DFT results

Calculations on gray antimony (Sb) with SCAN (remark: doubtful: the k-mesh, or the interpolation on it, may be too coarse) yield a DOS near E_F (about ±0.2 eV) of 0.080 states/eV per atom. Calculations on trigonal RuZrMo4N6 in P3m1, trigonal (+2% [1-100] uniaxial strain) with SevenNet-0 (machine-learned potential) yield a V/N of 10.6 Å³ per atom. Calculations on tetragonal SrTiO3 in P4mm, tetragonal with PBE+U yield an energy relative to the R3m phase of 0.00 meV atom⁻¹. With PBE+U, we obtain for monoclinic Na2MnVO4 in C2/m, monoclinic a lattice parameter along the a axis of 21.60 Å, a cell parameter along the b axis of 3.121 Å, a lattice parameter c of 5.406 Å and an interaxial angle β in the conventional cell of 94.60 deg. With rVV10, we obtain for trigonal Ge2SbInTe5 in P3m1, trigonal (lattice fixed to that of Ge2SbGaTe5) an average nearest-neighbor distance of 2.982 Å and an average distance from the In site to its 3 nearest neighbors of 2.933 Å. Calculations on orthorhombic Fe2Co3Pt in Cmmm, orthorhombic (ε_biax = +1.6% in the (100) plane, all other strains zero) with GGA-PBEsol yield a net magnetic moment μ of 1.83 μ_B/atom. Calculations on L12 VRh3 with r²SCAN yield a V/N of 13.4 Å³ per atom. Experimentally, it has a volume of 13.66 Å³/atom (diffraction). Calculations on monoclinic AlCl3 in C2/m, monoclinic (biaxial ε_∥ = -2.25%, (001) plane) with HSE06@PBE yield a calculated direct band gap of 6.658 eV.